Simulation summary

At the PET-OMAD-S (machine-learned potential) level, Pb<sub>6</sub>SSe<sub>5</sub> (#8) shows a mean atomic volume of 34.3 Å³ per atom.
According to DFT (r2SCAN), alpha-LiAlO<sub>2</sub> (#166) (uniaxial [0001] strain of -0.5%) has a mean atomic volume of 8.0 Å³ per atom. In the lab, unstrained LiAlO2 (P41212) shows a volume of 10.52 Å³/atom (diffraction).
At the DFT (r2SCAN) level, YScAlInN<sub>4</sub> (#8) (uniaxial [001] strain of +2.4%) shows a mean atomic volume of 12.2 Å³ per atom.
According to DFT-PBE, Pt<sub>6</sub>SnGeSi (#174) has a mean atomic volume of 16.2 Å³ per atom.